Calculated properties

compound  symmetry  case  theory  remark  result  expt.
cubic Cu3 P1 Se4  P-43m  biaxially strained by +0.5% in the (001) plane  DFT (LDA)  -  calculated band-gap energy 0.00 eV  unstrained Cu3 P1 Se4 (Pmn21): band gap = 1.35 eV (optical band gap)
orthorhombic Hf1 Si1 W1  Fmmm  -  r²SCAN+SOC  -  E_form -0.44 eV per atom  -
tetragonal Ba1 Ca1 Ir2 N2  P-4m2  -  DFT (PBEsol)  -  N(E) within ~0.2 eV of EF 0.321 states/eV per atom; VRH shear modulus G 54.96 GPa; Young's modulus (Voigt–Reuss–Hill average) 143.2 GPa; single-crystal elastic constant C11 392.3 GPa; single-crystal elastic constant C12 56.80 GPa; single-crystal elastic constant C13 57.33 GPa  -
monoclinic C3 Cd2  C2/m  at the lattice parameters of Mg2C3  DFT (r2SCAN)  -  lowest ω_opt(Γ) (< 0 if imaginary) 96.96 cm⁻¹  -
tetragonal Al1 Pt1 Si1  P4/nmm  at the lattice parameters of PtGaSi  HSE03+SOC  -  N(E) within ~0.2 eV of EF 0.272 states/eV per atom  -
monoclinic Cs1 O3 Rb1 Sn2  C2  -  DFT (r2SCAN)  -  static εr 8.4  -
MnHgCl2  C2/m  +1.6% biaxial strain in the (010) plane  TASK  -  highest spin magnetic moment among all atomic sites 4.605 μ_B  -
orthorhombic La2 S2 Te1  Immm  -  DD-r²SCANH  -  calculated band-gap energy 3.29 eV  -
trigonal As1 B1 Ga1 Sb1  P3m1  -  PET-MAD-S 1.6 (machine-learned potential)  -  VRH shear modulus G 46.91 GPa; Young's modulus (Voigt–Reuss–Hill average) 116.5 GPa; single-crystal elastic constant C11 131.1 GPa; single-crystal elastic constant C12 33.74 GPa; single-crystal elastic constant C13 44.70 GPa; single-crystal elastic constant C33 180.0 GPa  -
RbCrTeS  Cm  -  HLE16  -  magnetic moment per atom 0.75 μB/atom  -
monoclinic Cs3 In1 O6 Tl2  C2/m  -  MACE-MPA-0 (machine-learned potential)  -  E_form -1.21 eV per atom  -
rhombohedral Ag2 Cl6 Pb1 Sr1  R-3  +1.5% uniaxial deformation along [1-100]  MN12-SX  doubtful: the k-points may have missed a band edge, or a crossing of bands  calculated band-gap energy 4.58 eV  -
trigonal Pb1 S1 Se2 Sn2  P-3m1  -  DFT (r2SCAN)  -  E_form -0.49 eV per atom  -
monoclinic C3 Mg2  C2/m  (100)-plane biaxial strain: +3%, cell clamped out of plane  hybrid DFT (HSE06)  -  lowest ω_opt(Γ) (< 0 if imaginary) 210.3 cm⁻¹  -
tetragonal La1 Lu2 Zn1  P4mm  -  DFT (PBEsol)  -  incompressibility 49 GPa  -
tetragonal Al1 Cu2 Ni1  P4/mmm  -  EAM (force field)  -  lowest ω_opt(Γ) (< 0 if imaginary) 132.2 cm⁻¹  -